Calculated properties

Within DFT-PBEsol, PtPdAgIn (Pmmm, No. 47) is found to have an electron-phonon resistivity at 300 K of 7.7 uOhm cm. Within PET-MAD-S 1.6 (machine-learned potential), defect chalcopyrite mercury thiogallate (I-4, No. 82) is found to have an average volume per atom of 22.9 Å³ per atom. As measured, it has a volume of 22.21 Å³/atom (diffraction). CdLaPt2Al2 (P-3m1, No. 164) was studied in DFT (LDA), where its average volume per atom equals 19.0 Å³ per atom. Within DFT-HSE06, Ra2ZnF6 (P-3m1, No. 164) (at the lattice parameters of Ba2ZnF6) is found to have a computed E_gap of 8.00 eV. Within MACE-MPA-0 (machine-learned potential), TaIrPtAl (R3m) (on the lattice of TaIrCoAl) is found to have a maximum phonon frequency at Γ (simulation cell) of 304.9 cm^-1. Within SOGGA11, Ge4SSe7 (P3m1, No. 156) (at the lattice parameters of Sn4SSe7) is found to have an electronic DOS in a window of about ±0.4 eV centered on the Fermi energy of 0.489 states/eV per atom. Within DFT-r2SCAN, CdSeO4 (Pmn21) is found to have a crystallographic density D_x of 5.224 g/cm³, a ⟨d_NN⟩ of 1.745 Å, a length of lattice vector a of 6.600 Å, a cell length b of 4.949 Å, a c-axis length of 4.970 Å and a Cd-site bond length averaged over the 6 nearest neighbours of 2.341 Å. Y4PdZn2Al (R-3m, No. 166) was studied in BEEF-vdW, where its electronic DOS in a window of about ±0.2 eV centered on the Fermi energy equals 0.671 states/eV per atom. Ga5P3As2 (Cm, No. 8) (at 2 GPa) was studied in GFN1-xTB (tight binding), where its average volume per atom equals 22.3 Å³ per atom. Within GFN1-xTB (tight binding), Ge5C3 (Cm) (+2% biaxial strain in the (001) plane, other dimensions held) is found to have a computed E_gap of 0.00 eV. Ru4NiRh3P4 (P-43m, No. 215) was studied in DFT (LDA) (remark: doubtful), where its electronic DOS in a window of about ±0.4 eV centered on the Fermi energy equals 0.756 states/eV per atom. YAu2Sn (I4/mmm, No. 139) was studied in PET-MAD-S 1.6 (machine-learned potential), where its average volume per atom equals 21.6 Å³ per atom. Within DFT-HSE06, Sr2RuBO6 (Fm-3m, No. 225) (remark: not the ground state) is found to have a largest on-site spin moment of 1.730 μB. VFeCoSi (F-43m) was studied in MACE-MPA-0 (machine-learned potential) (remark: without LO-TO splitting), where its top zone-centre optical mode equals 333 cm^-1. La2AlCd (Cmmm, No. 65) was studied in DFT-HSE06, where its electronic DOS in a window of about ±0.4 eV centered on the Fermi energy equals 0.577 states/eV per atom. Al2GaB2P5 (Cm, No. 8) (ε = +4.5% along [010], all other strain components zero) was studied in DFT-r2SCAN (remark: without LO-TO splitting), where its top zone-centre optical mode equals 682 cm^-1. Within DFT-PBEsol, CaInSe2 (P4/mmm, No. 123) is found to have a Debye temperature (elastic) of 230.8 K. Within PET-OMAD-S (machine-learned potential), niobium monosulfide (P-6m2, No. 187) is found to have a formation energy from the elements of -1.09 eV per atom. Within r2SCAN+D3(BJ), Ba2MgCaSe4 (P2/m, No. 10) is found to have a lowest zone-centre optic mode frequency (negative when imaginary) of 56.31 cm^-1, an ε_∞ (isotropic average) of 5.354 and an orientationally averaged refractive index in the long-wavelength limit of 2.314. Within PBEsol+D3(BJ), barium trisulfide (Aea2, No. 41) is found to have an average volume per atom of 25.9 Å³ per atom. Experimentally, BaS3 (P21212) has a volume of 24.16 Å³/atom (diffraction). BaCu2TiS3Se (P1, No. 1) was studied in PET-MAD-S 1.6 (machine-learned potential), where its Hill-averaged shear modulus G_H equals 21.53 GPa, its Hill Young's modulus E_H equals 55.82 GPa, its Poisson's ratio ν_H in the Hill approximation equals 0.296, its polycrystalline longitudinal sound velocity equals 4.145 km/s, its polycrystalline shear wave velocity equals 2.231 km/s and its Debye temperature (elastic) equals 259.3 K. Cd2Zn2Se3Te (R3m, No. 160) was studied in DFT-HSE06, where its computed minimum direct energy gap equals 1.330 eV and its harmonic average of the effective mass of holes over crystal directions equals 0.290 m0. NiAlSn (F-43m, No. 216) was studied in PET-OMat-S (machine-learned potential) (remark: without LO-TO splitting), where its top zone-centre optical mode equals 226 cm^-1. Within r2SCAN+D4, SrZn2O3 (Immm, No. 71) is found to have a CBM effective mass of 0.30 m0.